Calculated properties

According to r2SCAN, Ga4PAs2N [Amm2] has a volume of 19.0 Å³/atom.

At the optB88-vdW level, Mn2SnNi9 [P-3m1] shows a calculated VBM–CBM gap of 0.00 eV.

According to HSE06, HfTaSi [Fmmm] has a calculated VBM–CBM gap of 0.00 eV.

At the HISS level, NiZnAl4 [I41/amd] shows a calculated VBM–CBM gap of 0.00 eV.

According to PBEsol, SC16 GaAs has a volume of 20.8 Å³/atom. When GaAs (F-43m) is measured, the volume is 22.59 Å³/atom (diffraction).

According to PET-OMat-S (machine-learned potential), TaAuCuZn [F-43m] has a compression modulus of 151 GPa.

At the HSE06 level, ScYTa2O8 [P2] shows a formation energy from the elements of -3.36 eV atom⁻¹.

According to PBEsol, Tl3NbSe4 [I-43m] has a total (electronic + ionic) dielectric constant of 20.9.

According to r2SCAN, phi-AgIn2 [I4/mcm] (remark: doubtful: the k-mesh, or the interpolation on it, may be too coarse; without LO-TO splitting) has a highest optical phonon frequency at Γ of 162 cm^-1.

According to HSE06, Ga4NAs3 [Amm2] has a volume of 19.7 Å³/atom.

At the HISS+SOC level, Ra3BaO4 [Cmmm] (remark: doubtful) shows an effective mass of electrons of 0.47 m_0.

According to MS-PBEl, α-Li2O (+1.6% [110] uniaxial strain) has a volume of 8.2 Å³/atom. Experiment gives unstrained Li2O (Fm-3m) a volume of 8.22 Å³/atom (diffraction).